DFT results

We ran GGA-PBE on hexagonal SiSn (P-6m2, #187) (+1.5% biaxial strain in the (0001) plane) and found that its computed E_gap is 0.00 eV.
We ran PET-OMAD-S (machine-learned potential) on tetragonal Li2ZnCdAs2 (P-4m2, #115) and found that its average volume per atom is 18.5 A^3/atom.
When tetragonal Au2CuAl (I-4m2, #119) is calculated with r²SCAN, the bulk modulus B is 154 GPa.
We ran r²SCAN on hcp Y and found that its average volume per atom is 33.5 A^3/atom. When it is measured, the volume is 33.01 Å³/atom (diffraction).
We ran GGA-PBEsol on antifluorite K2Te (+1% biaxial strain in the (001) plane) and found that its average volume per atom is 44.5 A^3/atom. In the lab, unstrained K2Te (Fm-3m) shows a volume of 45.15 Å³/atom (diffraction).
We ran rev-vdW-DF2 on hexagonal ZnS (-1% biaxial strain in the (11-20) plane) and found that its hole conductivity effective mass (directional harmonic mean) is 0.438 m_e. Experimentally, unstrained ZnS (P63mc) has a hole mass of 0.49 m_e (in the basal plane, top).
We ran SCAN on hexagonal NaInO2 (P63/mmc, #194) and found that its average volume per atom is 15.2 A^3/atom.
We ran optB88-vdW on c-BAs and found that its CBM effective mass is 0.31 m_e.
When trigonal WMo2 (P-3m1, #164) is calculated with SevenNet-0 (machine-learned potential), the average volume per atom is 16.1 A^3/atom.
When TiCuAl (P3m1) (on the lattice of NiCuAl) is calculated with LDA+SOC, the computed E_gap is 0.00 eV.
When Mg2Si (Fm-3m) (-3% uniaxial strain along [001]) is calculated with HSE (remark: doubtful: the step to a band edge, which was taken from another method's bands, may not hold here), the computed minimum direct band gap is 2.604 eV. When unstrained Mg2Si (fluorite, Fm-3m) is measured, the smallest direct gap is 2.1 eV (Γ15 to Γ1 transition, from optical spectra).
We ran PET-OMAD-S (machine-learned potential) on cubic LiTlGe (F-43m, #216) (remark: without LO-TO splitting) and found that its highest-frequency Γ mode without LO–TO splitting is 227 cm^-1.